{"compound": "In10ZnCs8", "space_group": "P4/nnc", "method": "DFT (r2SCAN)", "formation enthalpy [eV per atom]": -0.28}
{"compound": "GaBeBO4", "space_group": "I-4", "method": "hybrid DFT (HSE06)", "magnetization M [μB per atom]": 0.00}
{"compound": "SrCd2Sb2", "space_group": "Pnma", "method": "DFT (r2SCAN)", "formation enthalpy [eV per atom]": -0.57}
{"compound": "NiLaN (001)", "space_group": "P42/mmc", "system": "non-spin-polarized", "method": "DFT (r2SCAN)", "work function Φ [eV]": 2.09}
{"compound": "HfO", "space_group": "P-62m", "method": "hybrid DFT (HSE06)", "computed E_g (direct) [eV]": 0.48}
{"compound": "YGdH2O2", "space_group": "P-4m2", "method": "DFT (r2SCAN)", "bulk elastic modulus [GPa]": 130}
{"compound": "RbAg2Au3", "space_group": "P6/mmm", "system": "(10-10) surface, another cut", "method": "DFT (r2SCAN)", "surface energy [J m⁻²]": 0.64}
{"compound": "Tc2Y", "space_group": "Fd-3m", "system": "non-spin-polarized", "observed": "Tc2Y (P63/mmc): volume = 18.43 Å³/atom (diffraction)", "method": "DFT (r2SCAN)", "cell volume per atom [Å^3/atom]": 18.4}
{"compound": "SnPdLi2", "space_group": "F-43m", "method": "Meep, on r²SCAN", "wire-grid polarizer extinction ratio at 365 nm [dB]": 6.8, "TM transmittance of the wire-grid polarizer at 365 nm [%]": 67}
{"compound": "FeAlBP3O12", "space_group": "P63", "system": "temperature: 300", "method": "Boltzmann equation in the hybrid HSE06", "average fractional linewidth Γ/ω at T = 300 K from the HSE06 phonon BTE [%]": 2.04, "off-diagonal share of the lattice thermal conductivity at 300 K in an HSE06 BTE calculation [%]": 11.51}
{"compound": "BiRbO3", "space_group": "R-3", "method": "DFT (r2SCAN)", "crystal density [g cm⁻³]": 6.19, "energy relative to competing phases [meV atom⁻¹]": -56, "E_coh [eV per atom]": 3.57}
{"compound": "Sc3Os3Ge2B", "space_group": "Pnma", "method": "DFT (r2SCAN)", "magnetization M [μB per atom]": 0.00}
{"compound": "SnTh3O8 (21-1)", "space_group": "P2/c", "method": "DFT (r2SCAN)", "E_vac − E_VBM [eV]": 6.18}
{"compound": "wurtsalt ZrZnN2 (01-11)", "method": "DFT (r2SCAN)", "remark": "may be polar", "surface energy [J m⁻²]": 1.62}
{"compound": "Ho2LiO3", "space_group": "Immm", "method": "DFT (r2SCAN)", "crystal density [g cm⁻³]": 9.23, "D(E_F) [per eV per atom]": 0.172}
{"compound": "Ca2Pd2Ge", "space_group": "P4/mbm", "method": "DFT (r2SCAN)", "magnetization M [μB per atom]": 0.00}